Calculated properties

HSE predicts that Bi substituting for Hg in MgHg2SSe2 (Cmc21) (1 in 12) has a calculated largest gap near EF of 1.256 eV and a calculated energy gap between occupied and unoccupied states of 0.000 eV. HISS predicts that the V_Te× defect (site 2 of 7) in rhombohedral CdHg₃Zn₃Te₇ (R3m) (simulation box of 42 atoms) has a calculated largest gap near EF of 0.741 eV and a calculated energy gap between occupied and unoccupied states of 0.741 eV. Experimentally, undoped MgSiP2 (I-42d) has a band gap of 2.2 eV. HSE predicts that Cu substituting for Mg in chalcopyrite MgSiP2 (I-42d) (1 in 16) has a calculated largest gap near EF of 1.066 eV, a net spin magnetic moment per cell of 1 μ_B and a largest local spin magnetic moment μ_spin of 0.286 μ_B. DD-r²SCANH predicts that the Co_Ta defect in orthorhombic lanthanum tantalate (1 of 4 replaced) has a calculated largest gap near EF of 2.664 eV, a calculated energy gap between occupied and unoccupied states of 2.664 eV, a net spin magnetic moment per cell of 2 μ_B and a largest local spin magnetic moment μ_spin of 1.814 μ_B. LC-ωPBE+SOC predicts that monoclinic In₂Ga₅Sb₇ (Cm) has a calculated largest gap near EF of 4.444 eV and a calculated energy gap between occupied and unoccupied states of 4.444 eV. optB88-vdW gives orthorhombic BaLaCuTe₃ (Pnma) a calculated largest gap near EF of 0.824 eV and a calculated energy gap between occupied and unoccupied states of 0.824 eV. CAM-B3LYP gives N substituting for O (4-fold site) in HgWO4 (C2/c) (1 in 16) a calculated largest gap near EF of 5.461 eV, a calculated energy gap between occupied and unoccupied states of 5.461 eV, a net spin magnetic moment per cell of 1 μ_B and a largest local spin magnetic moment μ_spin of 0.730 μ_B. r²SCAN gives the V_Al× defect (site 5 of 6) in rhombohedral GaAl₆Sb₇ (R3m) (simulation box of 42 atoms) (remark: doubtful: the moment doesn't fit the electron count, so bands are partly filled on this k-mesh) a calculated largest gap near EF of 0.274 eV and a calculated energy gap between occupied and unoccupied states of 0.000 eV. HSE predicts that the Co_Au defect in monoclinic LaAuO₃ (P2₁/m) (1 of 6 replaced) has a calculated largest gap near EF of 3.203 eV, a calculated energy gap between occupied and unoccupied states of 3.203 eV, a net spin magnetic moment per cell of 2 μ_B and a largest local spin magnetic moment μ_spin of 1.842 μ_B. When KTa0.5Nb0.5O3 (alloy) is measured, the band gap is 3.6 eV. HISS predicts that orthorhombic K₂TaNbO₆ (Imm2) has a calculated largest gap near EF of 4.184 eV and a calculated energy gap between occupied and unoccupied states of 4.184 eV. LAK predicts that the P_Ge defect in orthorhombic ordered Ge₀.₁₂₅Si₀.₈₇₅ (Pmn2₁) (1 of 4 replaced) has a calculated largest gap near EF of 1.024 eV and a calculated energy gap between occupied and unoccupied states of 0.000 eV. SOGGA11-X predicts that the Te_Se defect in α-BiSeO₃Cl (1 of 4 replaced) has a calculated largest gap near EF of 6.343 eV and a calculated energy gap between occupied and unoccupied states of 6.343 eV. Measurements on GeS2 (amorphous, glass) find an optical gap of 3.2 eV (approximate). r²SCAN+rVV10 predicts that tetragonal germanium disulfide (P4₂/nmc) has a calculated largest gap near EF of 1.496 eV and a calculated energy gap between occupied and unoccupied states of 1.496 eV. DD-r²SCANH predicts that tetragonal Hg₂SiTe₄ (I4̄) has a calculated largest gap near EF of 1.303 eV and a calculated energy gap between occupied and unoccupied states of 1.303 eV. HSE predicts that monoclinic Ga₂Al₃BAs₆ (Pm) has a calculated largest gap near EF of 1.317 eV and a calculated energy gap between occupied and unoccupied states of 1.317 eV. HSE gives a neutral La-on-K antisite (site 1 of 2) in RbK2LaI6 (R3) (30-atom cell) a calculated largest gap near EF of 3.619 eV and a calculated energy gap between occupied and unoccupied states of 0.850 eV. When undoped AlN (wurtzite, P63mc) is measured, the band gap is 6.2 eV (298 K). HSE gives the Na_Al defect in wurtzite aluminum nitride (1 of 24 replaced) a calculated largest gap near EF of 3.704 eV, a calculated energy gap between occupied and unoccupied states of 0.183 eV, a net spin magnetic moment per cell of 2 μ_B and a largest local spin magnetic moment μ_spin of 0.474 μ_B. mTASK predicts that monazite-type CaSeO4 (P21/c) has a calculated largest gap near EF of 5.894 eV and a calculated energy gap between occupied and unoccupied states of 5.894 eV. HSE predicts that tetragonal Ag₂GaBO₄ (I4̄) has a calculated largest gap near EF of 2.085 eV and a calculated energy gap between occupied and unoccupied states of 2.085 eV. r²SCANh predicts that triclinic Bi₂Sb₄Se₄Te₅ (P1) has a calculated largest gap near EF of 0.567 eV and a calculated energy gap between occupied and unoccupied states of 0.567 eV. SOGGA11 gives Cr substituting for Ti in half-Heusler TiPtGe (F-43m) (12.5% Cr) a calculated largest gap near EF of 0.246 eV and a calculated energy gap between occupied and unoccupied states of 0.246 eV. Experimentally, Sr2SnO4 (Cmce) has an optical gap of 4.6 eV (roughly, at an unstated temperature, by optical absorption). GGA-PBEsol gives tetragonal strontium orthostannate (P4₂/ncm) a calculated largest gap near EF of 2.963 eV and a calculated energy gap between occupied and unoccupied states of 2.963 eV. HSE predicts that Bi substituting for Se in Ag2CdSnSe4 (I-42m) (1 in 20) (remark: doubtful: the cell isn't fully relaxed) has a calculated largest gap near EF of 0.384 eV, a calculated energy gap between occupied and unoccupied states of 0.384 eV, a net spin magnetic moment per cell of 1 μ_B and a largest local spin magnetic moment μ_spin of 0.319 μ_B. GGA-PBEsol gives monoclinic CaZn₃F₈ (Cm) a calculated largest gap near EF of 3.876 eV and a calculated energy gap between occupied and unoccupied states of 3.876 eV.